Computed values

Calculations on Fe6AlGa in Pmmn (2 + 2 superlattice) with PET-OMat-S (machine-learned potential) yield a V/N of 11.8 Å3/atom.
With PBEsol, we obtain for Ni2Sn3 in P-3m1 a V/N of 18.6 Å3/atom.
Calculations on Y5B in R-3m with r2SCAN yield a V/N of 29.3 Å3/atom.
With PBEsol, we obtain for Co4Al4GaGe in P-3m1 (SL with (m, n) = (2, 2)) a V/N of 13.4 Å3/atom.
Calculations on Co5Pd in P-6m2 with PBEsol yield a V/N of 11.2 Å3/atom.
Measurements on MoNi3 (Pmmn) find a volume of 11.90 Å³/atom (diffraction). Calculations on MoNi3 in P4/mmm with r2SCAN (remark: doubtful) yield a V/N of 11.8 Å3/atom.
With GFN1-xTB (tight binding), we obtain for SnGeSi6 in I-4 (1 + 1 superlattice) a V/N of 23.3 Å3/atom.
Calculations on MnCrS4 in P-3m1 (SL with (m, n) = (2, 2)) with rev-vdW-DF2 yield a V/N of 16.1 Å3/atom.
Calculations on MnCoFe6Pd2Ni2 in Pm (SL with (m, n) = (2, 2)) with PET-OMat-S (machine-learned potential) yield a V/N of 12.1 Å3/atom.
With HISS, we obtain for HfFeAg4 in F-43m a V/N of 18.4 Å3/atom.
With PBEsol, we obtain for SnGeO4 in Cmmm a V/N of 10.8 Å3/atom.
Experimentally, CuInSe2 (I-42d) has a volume of 24.26 Å³/atom (diffraction). With PBEsol, we obtain for chalcopyrite copper indium diselenide in I-42d a V/N of 24.1 Å3/atom.
Calculations on TaV5 in P-3m1 with SOGGA yield a V/N of 13.7 Å3/atom.
With r2SCAN, we obtain for Mn2CoGa in F-43m (remark: doubtful: the run may have ended in a false, metastable or unconverged electronic or spin state) a V/N of 12.8 Å3/atom.
Calculations on Ti4ZnRh in P4/nmm (SL with (m, n) = (2, 2)) with PBEsol yield a V/N of 15.3 Å3/atom.
With PET-OMat-S (machine-learned potential), we obtain for SmScAs2 in R-3m a V/N of 23.5 Å3/atom.